Computed values

BiHgOSe [C2] | DFT (r2SCAN) | effective mass of electrons: 0.32 m_0
NaAgS [P63/mmc] | PBEsol+D3(BJ) (remark: doubtful: it relaxed to a cell whose proportions differ from the given one's by over 8%) | effective mass of electrons: 0.05 m_0
Ge4Mg2S2Se3Te [Cm] | DFT (PBEsol) | mean atomic volume: 21 Å^3/atom
BrI2Rb3 [P-3m1], using the K3BrI2 cell parameters | BLYP | computed band gap E_g: 4.0 eV
FK2NbO3 [I4mm] | HSEsol | computed minimum direct band gap: 3.926 eV
GePb3S4 [Amm2] | TPSS (remark: doubtful: it includes the strain energy of another functional's geometry) | ΔH_f: -0.5 eV/atom
rock-salt IRb | DFT (r2SCAN) | Voigt–Reuss–Hill shear modulus: 5.52 GPa | E_VRH: 14.19 GPa | elastic stiffness c11: 27.60 GPa | elastic stiffness c12: 2.76 GPa | elastic stiffness c44: 2.98 GPa | Hill-averaged Poisson ratio: 0.286 [experiment: shear modulus 5 GPa, Young's modulus 13.04 GPa (NaCl structure, polycrystal, 298 K, Voigt-Reuss-Hill average of single-crystal constants, from single-crystal elastic constants), C11 25.8 GPa (on a single crystal), C12 3.6 GPa, C44 2.79 GPa (300 K), Poisson's ratio 0.304 (rock salt, 295 K, Hill average of measured single-crystal constants, ultrasonic pulse)]
Hf2MoN6Ti3 [P-3m1] | DFT (r2SCAN) | ΔH_f: -1.6 eV/atom
Ca2GaO6Pt [R-3], at 4 GPa | hybrid DFT (HSE06) | electronic DOS in a window of about ±0.2 eV centered on the Fermi energy: 0.272 states/eV per atom
NaLiMgTe2 [P3m1] | DFT (PBEsol) | ΔH_f: -0.9 eV/atom
Cl6CsGeSb [P312], using the CsGeSbBr6 cell parameters | DFT (PBEsol) (remark: without LO-TO splitting) | highest phonon wavenumber at q = 0 (without LO–TO splitting): 231 cm^-1
Ga5P4Sb [Imm2], +0.5% biaxial strain in the (100) plane | PET-MAD-S 1.6 (machine-learned potential) | softest optical mode frequency at q = 0 (negative if unstable): 63.38 cm^-1